crystal	space group	observed	method	result
Cd3NiO4	I4mm, tetragonal	-	rVV10	D_calc 7.390 g/cm^3; mean nearest-neighbour distance 2.061 Å; a 5.711 Å; unit-cell edge length c 6.338 Å; average distance from the Ni site to its 4 nearest neighbors 1.878 Å
EuFe2As2	I4/mmm	a = 3.898, c = 12.085 Å (tetragonal ThCr2Si2-type, 300 K, X-ray diffraction)	GGA-PBEsol	D_calc 8.578 g/cm^3; mean nearest-neighbour distance 2.451 Å; a 3.931 Å; unit-cell edge length c 10.36 Å; average distance from the Eu site to its 16 nearest neighbors 3.188 Å
Hf2N2O	Cc	-	r²SCAN	D_calc 10.72 g/cm^3; mean nearest-neighbour distance 2.046 Å; a 9.321 Å; lattice parameter b 5.488 Å; unit-cell edge length c 5.814 Å; conventional unit-cell parameter β 123.3 °
Sn3N4 (tin(IV) nitride)	P31c, trigonal	Sn3N4 (γ, spinel, Fd-3m): density = 7.42 g/cm³	GGA-PBEsol	D_calc 5.789 g/cm^3; mean nearest-neighbour distance 2.030 Å; a 9.105 Å; unit-cell edge length c 6.587 Å; average distance from the Sn site to its 4 nearest neighbors 2.041 Å
HfMo2N3	P63/mmc	-	GGA-PBEsol	D_calc 11.04 g/cm^3; mean nearest-neighbour distance 2.185 Å; a 2.889 Å; unit-cell edge length c 17.17 Å
BiAlO3	I4/mcm, tetragonal	BiAlO3 (perovskite, R3c): density = 8.201 g/cm³ (from unit-cell volume)	GGA-PBEsol	D_calc 8.835 g/cm^3; mean nearest-neighbour distance 2.011 Å; a 5.293 Å; unit-cell edge length c 7.620 Å; average distance from the Bi site to its 8 nearest neighbors 2.545 Å
ordered MgS0.5Te0.5	Cm, monoclinic	-	r²SCAN	D_calc 3.127 g/cm^3; mean nearest-neighbour distance 2.535 Å; a 28.04 Å; lattice parameter b 4.276 Å; unit-cell edge length c 7.402 Å; conventional unit-cell parameter β 94.53 °
HfMoN2	P4/mmm, tetragonal	-	r²SCAN	D_calc 11.58 g/cm^3; mean nearest-neighbour distance 2.205 Å; a 3.119 Å; unit-cell edge length c 4.458 Å; average distance from the Mo site to its 6 nearest neighbors 2.213 Å
MgAl7	R-3m, rhombohedral	-	DFT-LDA	D_calc 2.691 g/cm^3; mean nearest-neighbour distance 2.806 Å; a 2.870 Å; unit-cell edge length c 55.34 Å; average distance from the Mg site to its 12 nearest neighbors 2.915 Å
Ag2PdGeO4	I-4m2	-	GGA-PBEsol	D_calc 7.931 g/cm^3; mean nearest-neighbour distance 2.024 Å; a 4.538 Å; unit-cell edge length c 9.331 Å; average distance from the Ge site to its 2 nearest neighbors 1.791 Å
TaMoN2	R-3m	-	GGA-PBE	D_calc 12.03 g/cm^3; mean nearest-neighbour distance 2.183 Å; a 3.148 Å; unit-cell edge length c 14.71 Å; average distance from the Ta site to its 6 nearest neighbors 2.173 Å
SrSnO2	R3m, rhombohedral	-	GGA-PBE	D_calc 5.093 g/cm^3; mean nearest-neighbour distance 2.234 Å; a 4.077 Å; unit-cell edge length c 16.20 Å; average distance from the Sr site to its 3 nearest neighbors 2.469 Å
Sr2HfNbO6	P4/mmm	-	GGA-PBEsol	D_calc 6.738 g/cm^3; mean nearest-neighbour distance 2.185 Å; a 5.740 Å; unit-cell edge length c 4.058 Å; average distance from the Nb site to its 6 nearest neighbors 2.013 Å
AuLuSSe	R3m, rhombohedral	-	GGA-PBE	D_calc 8.189 g/cm^3; mean nearest-neighbour distance 2.599 Å; a 4.151 Å; unit-cell edge length c 19.69 Å; average distance from the Lu site to its 6 nearest neighbors 2.862 Å
Sn2Pb2SeTe3	Pm	-	rev-vdW-DF2	D_calc 7.189 g/cm^3; mean nearest-neighbour distance 2.958 Å; a 4.636 Å; lattice parameter b 4.504 Å; unit-cell edge length c 12.32 Å; conventional unit-cell parameter β 90.36 °
In2AsAl2N5	R3m, rhombohedral	-	GGA-PBEsol	D_calc 5.462 g/cm^3; mean nearest-neighbour distance 1.976 Å; a 3.400 Å; unit-cell edge length c 39.03 Å; average distance from the As site to its 4 nearest neighbors 1.957 Å